## MnS2 in Fd-3m, constrained to the TiS2 lattice
r²SCAN results
magnetization M: 1.00 μB per atom

## TiPt7 in P-6m2
PBEsol results
stiffness matrix element C33: 399.2 GPa
stiffness matrix element C44: 49.14 GPa
Poisson's ratio ν_H in the Hill approximation: 0.374
polycrystalline longitudinal elastic wave velocity v_l: 4.372 km s⁻¹
shear sound speed (polycrystalline): 1.961 km s⁻¹
elastic Debye temperature θ_D: 267.1 K

## Pt2SeO in P4/mmm
AM05 results
volume: 15.3 Å3/atom

## L12 TiCo3, +1.5% [111] uniaxial strain
PBEsol+SOC results
magnetization M: 0.64 μB per atom

## PtCo3Ni in R3m, -1.5% [010] uniaxial strain
EAM (force field) results
E(ε) − E(0): 1.358 meV per atom
uniaxial stress (tension positive): -2.527 GPa

## Mg2SSe in I-42d
HSE06 results
calculated minimum vertical band gap: 3.990 eV

## Ca3Au2AgIn3 in P-62m
PET-OMAD-S (machine-learned potential) results
remark: without LO-TO splitting
maximum zone-center phonon frequency (no LO-TO splitting): 184 cm^-1

## BaZnGe2O6 in R-3
WC results
formation enthalpy: -2.00 eV/atom

## MgTaRu2 in P4/mmm
optPBE-vdW results
formation enthalpy: -0.37 eV/atom

## Ge2Te5 in C2/m
GW (G0W0@HSE06) results
calculated minimum vertical band gap: 0.754 eV

## LiAuF2 in R-3m
mBEEF results
conduction-band effective mass: 1.17 m_0

## Li5PO in P4/mmm
r2SCAN0 results
calculated VBM–CBM gap: 2.18 eV

## BaZrPbO5 in C2/c
r²SCAN results
harmonic average of the effective mass of holes over crystal directions: 0.746 m_0
50th-percentile optical transition energy: 6.993 eV

## Rb3N in Pm-3m
r²SCAN results
DOS near E_F (about ±0.2 eV): 1.492 states/eV per atom
average Fermi velocity: 1.669 10⁵ m/s

## WPtSe2Te2 in P-3m1
r2SCAN+rVV10 results
remark: doubtful: differences from other cells or methods may come from unequal k-meshes, smearings or other settings
stiffness matrix element C44: 14.27 GPa

## L10 CoPt in P4/mmm
LDA results
magnetization M: 1.02 μB per atom
experiment: net moment 1.2 μB/atom